First-principles data

Compound, Symmetry, Case, Theory, Result, observed
ZrGeSi₂O₈, "P3, No. 143", -, MACE-MPA-0 (machine-learned potential), atomic volume 19.0 A^3/atom, -
Ge2Si3, R-3m, -, r2SCAN+SOC, directionally averaged hole effective mass (harmonic mean) 0.172 m₀, -
ordered SnS₀.₂₅Se₀.₇₅, "Pm, No. 6", -, GW (G₀W₀@PBEsol), calculated minimum vertical band gap 1.029 eV, "SnS0.25Se0.75 (alloy, Pnma): band gap = 0.99 eV (77 K)"
MoNbCN, R3m, -, MS2, calculated bandgap energy 0.00 eV, -
hexagonal close-packed osmium, -, -, r2SCAN, DOS within ~0.2 eV of E_F 0.578 states/eV per atom; mean magnitude of the group velocity on the Fermi surface 8.159 10⁵ m/s; G_H 277.2 GPa; VRH-averaged elastic modulus E 687.0 GPa; c11 793.0 GPa; c12 250.7 GPa, "shear modulus = 275.2 GPa (single crystal, Hill average of measured single-crystal constants), Young's modulus = 675.2 GPa (single crystal, Hill average of measured single-crystal constants), C11 = 749.5 GPa (single crystal, 300 K), C12 = 229.9 GPa (single crystal, 300 K)"
SnCdSe₂, "P4/mmm, No. 123", -, r2SCAN, ΔE_f -0.52 eV/atom, -
vanadium aluminum carbide MAX phase, "P6₃/mmc, No. 194", biaxially strained by +2% in the (0001) plane, PET-OMAD-S (machine-learned potential), strain energy E_s 9.332 meV atom⁻¹; average of the two in-plane principal stresses (tension taken as positive) 6.193 GPa, -
MnPd₂Al, "Fm3̄m, No. 225", using the MnCu₂Al cell parameters, LDA, DOS within ~0.2 eV of E_F 0.545 states/eV per atom; mean magnitude of the group velocity on the Fermi surface 4.965 10⁵ m/s; near-E_F spin polarization -32.23 %; largest on-site spin moment 3.220 Bohr magnetons, "unstrained MnPd2Al (cubic, Pm-3m): ordered moment = 4.4 μB (for Mn, 4.2 K)"
ZnAuScO4, R3m, -, MACE-MPA-0 (machine-learned potential), ΔE_f -1.66 eV/atom, -
Sm₂Co₁₈Si₄C₃, "C2/m, No. 12", -, PBE, cell parameter a 11.74 Å; lattice parameter b 9.880 Å; c-axis lattice parameter 6.383 Å; cell angle beta (conventional cell) 122.6 deg, -
lithium digermanate (Li₂Ge₂O₅), "Ccc2, No. 37", -, PBEsol, calculated minimum vertical band gap 3.500 eV, -
In4P2AsSb, C2, -, r2SCAN, ΔE_f -0.31 eV/atom, -